Simulation summary

PW91 run on NbP (Fm3̄m) finished: computed VBM–CBM gap = 0.00 eV; vs expt.: NbP (I41md): band gap = 0 eV (a metal, no gap)
DFT-r2SCAN run on rutile HfO₂ (P4₂/mnm), (001) biaxial strain, ε = -3% finished: computed VBM–CBM gap = 4.52 eV; vs expt.: HfO2 (phase not stated): band gap = 5.6 eV (approximate, gate dielectric)
PBE0@PBE run on RbLuAsI (R3m), at 1 GPa finished: computed VBM–CBM gap = 3.32 eV
WC run on YAlO3 (R32), +1.2% uniaxial strain along [1-100] finished: computed VBM–CBM gap = 4.05 eV
GFN1-xTB (tight binding) run on MoW₃S₈ (P6̄m2), (0001) biaxial strain, ε = -1.5% finished: computed VBM–CBM gap = 1.15 eV; vs expt.: Mo0.25W0.75S2 (alloy, P63/mmc): optical gap = 1.9 eV (1 layer, reflectance contrast at room temperature)
HSE06@PBE run on Al₅P₄As (Imm2) finished: computed VBM–CBM gap = 2.11 eV
DFT-r2SCAN run on InScAlN3 (P3m1), on the lattice of InGaAlN3 finished: computed VBM–CBM gap = 1.83 eV
HSE06@PBE run on InGaAl2N4 (P-6m2), at 6 GPa finished: computed VBM–CBM gap = 2.68 eV